Calculated properties

| Formula | Symmetry | Method | Remark | Result | experiment |
|---|---|---|---|---|---|
| AlSiTe | R-3m | AMSET without the carriers' screening of phonons (r2SCAN's bands fitted to HSE06's, with spin-orbit coupling) | - | Seebeck coefficient calculated with AMSET at 600 K and a hole concentration of 10¹⁹ cm⁻³ 308 μV/K; polar optical phonon scattering rate of holes in the pure crystal at 600 K 38.6 per ps | - |
| CsSb$_2$S$_4$ | P-1 | HSE06 with spin-orbit coupling | - | calculated E$_g$ 1.91 eV | optical gap = 2.05 eV (at an unstated temperature) |
| Ti$_5$Sr$_4$Si$_4$O$_{22}$ | C2/m | DFT-r2SCAN | - | largest principal value of the r2SCAN BTE lattice thermal conductivity tensor at 300 K 5.53 W m-1 K-1; lattice thermal conductivity enhancement on isotopic purification at 300 K (r2SCAN) 0.31 % | - |
| calcium-ferrite-type CaGa2O4 | Pnma | HSEsol | - | formation energy per atom -2.40 eV atom⁻¹ | - |
| Pt$_4$Ba$_3$As$_4$ | Immm | time-dependent r2SCAN | - | main EELS peak energy (TDDFT) 24.9 eV | - |
| gray arsenic | - | r2SCAN+rVV10 | - | modulus of rigidity 28 GPa; Young's modulus 70 GPa | Young's modulus = 39 GPa |
| Ir$_2$NiTi | P4/mmm | the bands' velocities (r2SCAN, with PBEsol's spin-orbit correction) | - | plasma frequency ω$_p$ (r²SCAN, with any spin-orbit correction) 4.96 eV | - |
| Hf3SnO8 | P2 | r2SCAN+rVV10 | - | formation energy per atom -3.35 eV atom⁻¹ | - |
| Sn$_3$Ca$_2$O$_8$ | C2/m | DFT-r2SCAN | - | formation energy per atom -2.34 eV atom⁻¹ | - |
| CdZn4Te5 | I-4 | r2SCAN+rVV10 | - | modulus of rigidity 22 GPa; Young's modulus 58 GPa | - |
| Hf$_5$Rb$_4$O$_{12}$ | P-3m1 | DFT-r2SCAN | - | ρ 7.69 g/cc; energy relative to the most stable decomposition products -1 meV per atom; cohesive energy 6.47 eV atom⁻¹ | - |
| Al$_9$Si$_2$O$_{19}$B (10-1) | Cm | DFT-r2SCAN | may be polar | surface energy σ 1.60 J/m^2 | - |
| hexagonal GaTe | P63/mmc | derived from AMSET without the carriers' screening of phonons (r2SCAN's bands fitted to HSE06's, with spin-orbit coupling), and from the phonons' Boltzmann equation (r2SCAN+rVV10) | - | figure of merit zT at 600 K and optimal electron doping, with κ$_l$ scaled from its 300 K value 0.264 | - |
| Al$_2$CaP$_2$ | P6$_3$/mmc | r2SCAN+rVV10 | - | V/N 21.1 Å3/atom | - |
| Ga$_2$Fe$_8$Si (112) | C2/m | DFT-r2SCAN | - | surface energy σ 1.93 J/m^2 | - |
| Hg$_2$Mg$_5$Pr | Immm | DFT-r2SCAN | - | V/N 23.9 Å3/atom | - |
| Zr$_4$GaSe$_8$ | F-43m | r2SCAN+rVV10 | - | ρ 5.61 g/cc; energy relative to the most stable decomposition products 53 meV per atom; cohesive energy 5.13 eV atom⁻¹; D(E$_F$) 0.39 per eV per atom | - |
| Nb5Se2S2 | C2/m | DFT-r2SCAN | - | formation energy per atom -0.92 eV atom⁻¹ | - |
| Cu$_3$AsSe$_2$S$_2$ | C2 | B3LYP | - | formation energy per atom -0.27 eV atom⁻¹ | - |
| InAsTe$_3$ | P2$_1$/m | r2SCAN+rVV10 | - | r2SCAN BTE mean free path Λ$_{50}$ at 50% thermal conductivity accumulation at 300 K 20.9 nm; r2SCAN BTE 4ph share of heat-carrying phonon scattering at T = 300 K 6.5 % | - |
| AlInCu$_2$S$_4$ | I-4 | Boltzmann equation in r2SCAN | - | off-diagonal share of the lattice thermal conductivity at 300 K from r2SCAN Boltzmann transport 2.05 %; κ$_L$,max/κ$_L$,min at 300 K (r2SCAN, BTE) 1.09; minimum principal component of κ$_{ph}$(300 K) from the BTE at the r²SCAN level 5.92 W m-1 K-1; r2SCAN average phonon linewidth-to-frequency ratio at 300 K 3.6 %; orientationally averaged κ$_{lat}$ at 300 K from r2SCAN 6.29 W m-1 K-1 | - |
| gadolinium cuprate (Gd$_2$CuO$_4$) | I4/mmm | an independent-particle absorption spectrum (r2SCAN+U) | - | photovoltaic efficiency limit for an absorber thickness of 100 nm 10.2 % | - |
| WY$_6$O$_{12}$ | R-3 | derived from AMSET without the carriers' screening of phonons (r2SCAN's bands fitted to HSE06's, with spin-orbit coupling), and from the phonons' Boltzmann equation (r2SCAN) | - | figure of merit zT at 900 K and optimal electron doping, with κ$_l$ scaled from its 300 K value 0.0102 | - |
| ordered MoSe$_{0.5}$S$_{1.5}$ | P2$_1$/m | r2SCAN+rVV10 | - | formation energy per atom -0.93 eV atom⁻¹ | - |